At the r²SCAN-L level, Cs2AgF4 in Cmce shows a unit-cell parameter a of 14.328 Å, a unit-cell edge length b of 6.462 Å and a c lattice constant of 6.461 Å.
At the HSE06, corrected for spin-orbit coupling level, hexagonal ReB2 in P63/mmc shows a heat of formation of -0.47 eV per atom.
As measured, TiNi3 (P63/mmc) has a = 5.101, c = 8.307 Å (D0_24). According to optB88-vdW, η-TiNi3 in P6_3/mmc has a unit-cell parameter a of 5.094 Å and a c lattice constant of 8.312 Å.
In experiments on Zr2SnC (P63/mmc), a = 3.358, c = 14.57 Å (211 MAX phase). According to r²SCAN+D4, Zr2SnC MAX phase in P6_3/mmc has a unit-cell parameter a of 3.368 Å and a c lattice constant of 14.632 Å.
At the r²SCAN+rVV10, corrected for spin-orbit coupling level, chalcopyrite LiGaTe2 in I-42d shows a heat of formation of -0.71 eV per atom.
Experiment gives BaTiO3 (P4mm) a smallest direct gap of 3.05 eV (298 K, optical absorption). According to r²SCANh, tetragonal BaTiO3 in P4mm (on the r2SCAN structure) has a calculated smallest direct gap of 3.52 eV.
As measured, SiS2 (Ibam) has a volume of 24.65 Å³/atom (diffraction). According to SCAN, orthorhombic SiS2 has a volume per atom of 25.6 Å³ per atom.
In the lab, BiOBr (P4/nmm) shows a formation enthalpy of -1.03 eV/atom. At the B3LYP level, tetragonal BiOBr (remark: it relaxed far from the starting structure) shows a heat of formation of -1.11 eV per atom.